Formula & Symmetry & Case & expt. & Method & Result \\
\hline
Au$_{2}$GaLi & #225 & wavelength: 633, thickness: 10 & - & DFT-r2SCAN & minimum principal-axis plasma energy ħω_p,min 8.43 eV; optical reflectivity at a wavelength of 633 nm 76 %; −ε$_{1}$/ε$_{2}$ at 633 nm 1.52; perceptual lightness L* 83; color coordinate a* 13; color coordinate b* -2 \\
Cl$_{3}$Rb & #140 & - & - & G0W0 with spin-orbit coupling & theoretical band-gap energy 5.08 eV \\
As$_{2}$CaFeLi & #14 & - & - & DFT-r2SCAN & conduction-band effective mass 1.24 m₀ \\
Be$_{2}$Ir$_{3}$Si & #164 & - & - & DFT-r2SCAN & formation energy per atom -0.76 eV per atom \\
NbS2Cl2 & C2/m & - & - & r²SCAN+D3 & theoretical Kane energy parameter of the lowest vertical band-to-band transition 0.00 eV \\
PtSSi & #14 & - & - & DFT-r2SCAN & ρ 8.40 g cm⁻³; decomposition energy ΔE$_{d}$ (compound minus competing phases) 17 meV/atom; cohesive energy 5.25 eV per atom \\
Ba$_{8}$Hf$_{7}$O$_{24}$Ti & #12 & - & - & DFT-r2SCAN & atomic volume 14.3 Å3/atom \\
As$_{2}$O$_{8}$PbZr & #12 & - & - & DFT-r2SCAN & formation energy per atom -1.98 eV per atom \\
C$_{2}$InNb$_{2}$Ta & #194 & - & - & DFT-r2SCAN & r.m.s. velocity on the Fermi surface 3.41 10⁵ m/s \\
Mg3In2N4 & C2 & - & - & DFT-r2SCAN & effective electron mass m$_{n}$* in the direction of lowest mass 0.14 m₀; largest principal value of the conduction-band effective mass tensor 0.18 m₀; DOS effective mass of electrons m$_{de}$ 0.15 m₀; energy of the next band above the CBM at the same k-point, relative to the CBM 2.25 eV; minimum energy separation to the next conduction band for states near the CBM 2.18 eV; absolute CBM offset between spin channels 0.00 eV \\
Sr₂LaNi & Cmcm & - & - & time-dependent LDA & energy of the dominant peak in the electron energy-loss spectrum from time-dependent DFT 9.3 eV \\
Se$_{4}$SiZr & #36 & - & - & r²SCAN+rVV10 & formation energy per atom -0.92 eV per atom \\
Rh$_{3}$Sn & #221 & - & - & anisotropic Eliashberg theory in PBEsol & anisotropic Eliashberg T$_{c}$ 2.4 K \\
Al$_{5}$Mo & #12 & - & Al5Mo (R-3c): volume 15.47 Å³/atom (diffraction) & DFT-r2SCAN & atomic volume 15.4 Å3/atom \\
Ca$_{2}$InPd$_{2}$ & #15 & - & - & r²SCAN, for the best-conducting or the mean polarisation & lowest plasmon excitation energy (polarization-averaged or polarized along the best-conducting direction) 10.30 eV \\
As$_{2}$Cu$_{2}$Li$_{2}$Sc & #166 & - & - & DFT-r2SCAN & bulk resistivity at room temperature 43.2 micro-ohm cm \\